PBEsol predicts that YPdMgGe2 (I-4m2) has a C$_{33}$ of 174.5 GPa, a C$_{44}$ of 63.49 GPa, a polycrystalline Poisson's ratio ν (Hill average) of 0.268, a longitudinal sound speed in the polycrystalline material of 5.080 km s⁻¹, a v$_{t}$ (polycrystal) of 2.859 km s⁻¹ and a Debye temperature Θ$_{D}$ from the average sound velocity of 358.6 K.

PBEsol gives CaCdAgIn (F-43m) a density of states within about 0.2 eV of the Fermi energy of 0.332 states/eV per atom, an avg. Fermi velocity v$_{F}$ of 8.969 10⁵ m/s, a modulus of rigidity (Hill average) of 18.95 GPa, a VRH Young's modulus of 51.07 GPa, a C$_{11}$ of 66.15 GPa and a C$_{12}$ of 50.79 GPa.

r²SCAN+D3(BJ) predicts that MgAg$_{2}$TiS$_{4}$ (No. 121) has an effective mass of electrons of 1.28 mₑ.

LDA predicts that kesterite-type Cu$_{2}$ZnSnS$_{4}$ (remark: doubtful: the gap is so narrow that the bands may be crossed or inverted) has a computed band gap of 0.14 eV.

PBEsol predicts that K2NiF4-type Sr$_{2}$VO$_{4}$ (+1% biaxial strain parallel to (001)) has a lowest zone-centre optic mode frequency (negative when imaginary) of 119.8 cm^-1.

r2SCAN gives LaScGa$_{2}$ (No. 123) an a-axis lattice constant of 3.550 Å, a cell length c of 7.123 Å, a density of 5.979 g/cm^3, an avg. NN distance r$_{NN}$ of 2.996 Å, a minimum first-shell distance around La of 3.275 Å and a maximum distance from La to its first-shell neighbors of 3.561 Å.

HSE06+D3 gives 2H-WS$_{2}$ ([0001]–[1-100] shear strain: +6.75%) an avg. NN distance r$_{NN}$ of 2.390 Å, a minimum first-shell distance around S of 2.390 Å and a maximum distance from S to its first-shell neighbors of 2.392 Å.

HSE03 gives ZrCuPdAl (No. 216) a computed band gap of 0.00 eV.

PBEsol gives ZrMoN (No. 129) (16 GPa) a lowest zone-centre optic mode frequency (negative when imaginary) of 141.1 cm^-1.

LDA+SOC predicts that NiSnO$_{2}$ (No. 194) (remark: not the ground state) has a computed band gap of 0.00 eV.

r2SCAN gives Ag2CaSnS4 (I-42m) a cell volume per atom of 25.6 Å³ per atom.

HSE06 gives CsAuMgTe$_{2}$ (No. 67) (+3% biaxial strain parallel to (010)) a cell volume per atom of 38.3 Å³ per atom.

DD-RSH-CAM gives NaBaLaCl$_{6}$ (No. 143) a computed band gap of 7.93 eV.

r2SCAN predicts that YAgO2 (P63/mmc) (at 4 GPa) has a lowest zone-centre optic mode frequency (negative when imaginary) of 20.07 cm^-1, an orientationally averaged electronic relative permittivity ε$_{r}$,∞ of 4.671, a zero-frequency electronic refractive index (directional average) of 2.161 and a n$_{e}$ − n$_{o}$ of -0.073.

In the lab, unstrained HfO2 (P21/c) shows a volume of 11.53 Å³/atom (diffraction). PET-MAD-S 1.6 (machine-learned potential) predicts that ferroelectric orthorhombic HfO$_{2}$ (under uniaxial strain of -4.5% in the [001] direction) has a cell volume per atom of 10.8 Å³ per atom.

PBEsol predicts that Cs$_{2}$Na$_{2}$HgSb$_{2}$ (No. 166) has a C$_{44}$ of -4.24 GPa.